DFT results

Within PET-MAD-S 1.6 (machine-learned potential), TlHgCsCl6 in P312 is found to have a volume of 35.5 A^3/atom.

Experimentally, C12H14Cl2N2O8 (P-1) has a volume of 10.17 Å³/atom (120 K, diffraction). Within r2SCAN+D3(BJ), C12H14Cl2N2O8 in P-1 is found to have a volume of 9.9 A^3/atom.

Measurements on unstrained ZnSiO3 (C2/c) find a volume of 11.05 Å³/atom (diffraction). Within MACE-MPA-0+D3(BJ) (machine-learned potential), zinc metasilicate ilmenite (+3.6% uniaxial strain along [0001]) is found to have a volume of 9.3 A^3/atom.

As measured, Cu (Fm-3m) has a volume of 11.49 Å³/atom (180 K, diffraction). hcp copper was studied in MEAM (force field), where its volume equals 11.8 A^3/atom.

Hg2CdMgSe4 in P3m1 was studied in PBEsol, where its volume equals 28.1 A^3/atom.

tetragonal CHN (at 2 GPa) was studied in HSE06+D3, where its volume equals 11.4 A^3/atom.

NaRbCsAs in P6_3mc (at 2 GPa) was studied in r²SCAN, where its volume equals 34.2 A^3/atom.

When ZrTe (P-6m2) is measured, the volume is 23.63 Å³/atom (diffraction). ZrTe (zirconium monotelluride) in P6_3mc was studied in PBEsol, where its volume equals 26.9 A^3/atom.